When Ag₂BaSe₂SiTe₂ (space group C2) is calculated with r2SCAN+D3(BJ)-ATM, the mean atomic volume is 28.7 Å³/atom.
We ran PET-OMat-S (machine-learned potential) on rubidium hydrosulfide (space group Cmcm) (at 3 GPa, started as Ama2) and found that its mean atomic volume is 22.4 Å³/atom.
We ran GAM on chalcopyrite BeSiN2 (space group I-42d) and found that its mean atomic volume is 8.6 Å³/atom. In experiments on BeSiN2 (Pna21), the volume is 8.36 Å³/atom (diffraction).
We ran SOGGA on AlGaP₂ (space group R-3m) (+3% biaxial strain in the (0001) plane) and found that its mean atomic volume is 21.4 Å³/atom.